Calculated properties

With r²SCAN, we obtain for CrB4 (space group P4_2/mnm) a compression modulus of 294 GPa. As measured, CrB4 (Pnnm) has a bulk modulus of 232 GPa.
Calculations on Al3AsO6 (space group R-3) with r2SCAN+rVV10 yield a compression modulus of 79 GPa.
With GGA-PBE, we obtain for Hf2CrRe3 (space group P63/mmc) a compression modulus of 244 GPa.
With r²SCAN, we obtain for Sc2IrPt2Ge2 (space group Pbam) (nonmagnetic calculation) a compression modulus of 174 GPa.
With r²SCAN, we obtain for LuAuS2 (space group P21/c) a compression modulus of 56 GPa.
Calculations on La3Tl (space group Pm-3m) with r²SCAN yield a compression modulus of 36 GPa.
With r²SCAN, we obtain for Pt2HfAl (space group P63/mmc) a compression modulus of 200 GPa.
Calculations on LaAu2Ge2 (space group I4/mmm) (nonmagnetic calculation) with r²SCAN yield a compression modulus of 100 GPa.
With r2SCAN+rVV10, we obtain for Rb2CeO3 (space group C2/m) a compression modulus of 69 GPa.
Calculations on L12 ScGa3 (space group Pm-3m) with GGA-PBE yield a compression modulus of 73 GPa.
With GGA-PBE, we obtain for Cu4O3 (space group I4_1/amd) a compression modulus of 119 GPa.
With r2SCAN+rVV10, we obtain for Rb2ThCl6 (space group Fm-3m) a compression modulus of 16 GPa.
With r²SCAN, we obtain for ScW2Re3B4 (space group Pmmm) a compression modulus of 321 GPa.
With r²SCAN, we obtain for CsAu3O4 (space group C2/m) a compression modulus of 26 GPa.
With r²SCAN, we obtain for EuTiN2 (space group R-3m) a compression modulus of 192 GPa.
Calculations on SrCdSi (space group P6_3/mmc) with r²SCAN yield a compression modulus of 47 GPa.
Calculations on BiIr2AsS2 (space group P21) with r2SCAN+rVV10 yield a compression modulus of 159 GPa.
Calculations on RhPd2Be3 (space group P4/mmm) with r²SCAN yield a compression modulus of 197 GPa.
Calculations on Pb2Ge5O12 (space group R-3) with r2SCAN+rVV10 yield a compression modulus of 51 GPa.
Calculations on BaReO2N (space group P4/mmm) (nonmagnetic calculation) with r²SCAN yield a compression modulus of 217 GPa.
Calculations on ThGaSi (space group I4_1md) (nonmagnetic calculation) with r²SCAN yield a compression modulus of 105 GPa.
With r²SCAN, we obtain for Sc6ZnGaO2 (space group Fm-3m) a compression modulus of 111 GPa.
With r2SCAN+rVV10, we obtain for CsTh2Te6 (space group Amm2) a compression modulus of 33 GPa.
Calculations on HgNpO4 (space group Cmmm) with r²SCAN yield a compression modulus of 72 GPa.